Co2Ir4MoTa (C2) (2 + 2 superlattice) was studied in r2SCAN, where its formation energy equals -0.35 eV per atom.

InBiSe2 (R-3m) was studied in r2SCAN, where its shear modulus (Hill average) equals 22.49 GPa, its Young's modulus (Hill average) equals 56.36 GPa, its elastic constant C11 equals 77.07 GPa, its elastic constant C12 equals 21.82 GPa, its elastic constant C13 equals 27.30 GPa and its elastic constant C33 equals 44.47 GPa.

In4AgNi (P4/nbm) (1 + 1 superlattice) was studied in r2SCAN, where its density of states within about 0.4 eV of the Fermi level equals 0.453 states/eV per atom.

Within PET-OMat-S (machine-learned potential), Ba2Au3Al4As (P-4m2) is found to have a volume of 23.1 Å³ per atom.

An ultrathin sheet of ZnSnS2 (two layers, turned 180°, S over a hollow) was studied in rVV10, where its density of states within about 0.2 eV of the Fermi level equals 0.381 states/eV per atom and its binding energy of the two layers equals 0.467 J/m².

Nb4Te4SeS (Cm) (1 + 1 superlattice) was studied in PBEsol, where its formation energy equals -0.67 eV per atom.

Within HSEsol, a sheet of Ga2TeSe is found to have a theoretical band gap of 2.05 eV.

AlPtW (P4/nmm) was studied in EAM (force field), where its volume equals 16.0 Å³ per atom.

V6GaIr (Pm-3) (1 + 1 superlattice) was studied in MACE-MPA-0 (machine-learned potential), where its volume equals 13.6 Å³ per atom.

Within PET-OMat-S (machine-learned potential), Zn3Pt (I4/mmm) is found to have a formation energy of -0.40 eV per atom.

Within OFR2, inverse Heusler CoFe2Si (F-43m) is found to have a net magnetic moment of 1.25 μB per atom. Measurements on CoFe2Si (F-43m) find a saturation moment per atom of 1.3 μB (polycrystal, 1.8 K, SQUID magnetometry).

An ultrathin sheet of CrSCl (two layers, parallel, Cl over Cl) was studied in r2SCAN+rVV10, where its lattice constant a equals 3.420 Å, its mean distance to the nearest neighbour equals 2.379 Å, its height between the outermost atoms equals 8.594 Å and its spacing of the two layers' centres equals 5.860 Å.

Within HSE06, Pt2SrGeSi (P4/nmm) (remark: doubtful: the cells may differ in a second way, such as a distortion that only some of them made, so their differences needn't come from the stated change) is found to have a density of states within about 0.4 eV of the Fermi level of 0.359 states/eV per atom.

Cr2W (Fd-3m) was studied in PET-MAD-S 1.6 (machine-learned potential), where its volume equals 12.9 Å³ per atom.

LaYZn2As2O2 (P4mm) (1 + 1 superlattice) was studied in DD-r2SCANH, where its theoretical band gap equals 1.67 eV.

Within HISS, Ga2AlAuLa (Imm2) is found to have a theoretical band gap of 0.00 eV.

Within rigid-ion Morse (force field), SnMg2GeO6 (Amm2) (2 + 2 superlattice) is found to have a volume of 10.2 Å³ per atom.

MoVB3 (C2/m) (2 + 2 superlattice) was studied in PBEsol, where its density of states within about 0.4 eV of the Fermi level equals 0.389 states/eV per atom.

Rh5Ir5Mn2 (Pmma) (2 + 2 superlattice) was studied in PBEsol, where its volume equals 13.5 Å³ per atom.

PtMnSe2S2 (Cm) (1 + 1 superlattice) was studied in r2SCAN+rVV10, where its largest spin moment on one atom equals 3.351 μB.

Mg2Rh2Ga3 (C2/m) was studied in r2SCAN, where its density of states within about 0.4 eV of the Fermi level equals 0.327 states/eV per atom.

Ba2CPNBr2 (Cm) was studied in evGW0+BSE, where its median energy of the optical transitions equals 7.531 eV.

HgCN2 (R-3m) was studied in LDA, where its mean electron effective mass equals 0.53 electron masses.

TaMnO2F4 (P4/mmm) (1 + 1 superlattice) was studied in LDA, where its density of states within about 0.4 eV of the Fermi level equals 0.132 states/eV per atom, its spin polarisation near the Fermi level equals 45.84 % and its largest spin moment on one atom equals 3.030 μB.